{"compound": "α-molybdic oxide", "space_group": "Pnma", "system": "+1.6% biaxial strain in the (010) plane", "method": "r2SCAN+rVV10", "atomic volume [Å³/atom]": 13, "lab value": "unstrained MoO3 (Pnma): volume 12.69 Å³/atom (diffraction)"}
{"compound": "scheelite SrWO4", "space_group": "I41/a", "system": "+1.5% shear strain between [001] and [100]", "method": "vdW-DF", "theoretical bandgap [eV]": 4.2}
{"compound": "Rb2SBr4", "space_group": "I4/mmm", "system": "+1.5% shear strain between [100] and [001]", "method": "PBEsol", "total energy per atom referenced to zero strain [meV/atom]": 0.163, "shearing stress [GPa]": 0.096}
{"compound": "TiPtSi", "space_group": "P63mc", "method": "r2SCAN", "B0 [GPa]": 175}